First-principles data

Calculations on Ag2HgSiTe2Se2 [C2, monoclinic] with r2SCAN+rVV10 yield a mass density of 6.45 g/cm3, an energy relative to competing phases of 67 meV per atom and an energy of cohesion of 2.98 eV atom⁻¹.
With r2SCAN, we obtain for the (110) surface of BaZnGeSe4 [Ama2] an ionization energy of 5.81 eV.
With r2SCAN with spin-orbit coupling, we obtain for NaFeAlH6 [P312, trigonal] a r²SCAN spin-splitting energy ΔE at the VBM of 77 meV, a spin splitting at the bottom of the conduction band with the r2SCAN meta-GGA of 29 meV and a valley splitting at the valence band maximum (r2SCAN) of 77 meV.
With r2SCAN+rVV10, we obtain for defect chalcopyrite HgGa2Se4 [I-4] a modulus of rigidity of 21 GPa and a Young's modulus (Y) of 55 GPa.
Calculations on bazirite (BaZrSi3O9) with Slack's formula on r2SCAN's elastic constants yield a κL (Slack, 300 K) of 3.7 W/(m K).
Calculations on B2 YMg [Pm-3m] with r2SCAN yield a formation energy per atom of -0.11 eV atom⁻¹. In the lab, it shows a formation enthalpy of -25.3 kJ/mol, or -0.131 eV per atom (by calorimetry).
With r2SCAN, we obtain for Mg2RhSi [P6_3/mmc, hexagonal] a mass density of 4.47 g/cm3, an energy relative to competing phases of -24 meV per atom, an energy of cohesion of 3.97 eV atom⁻¹ and a DOS(EF) of 0.19 per eV per atom.
With r2SCANh, we obtain for Li3Ba2NbN4 [C2/c, monoclinic] an ε(0) of 17.6.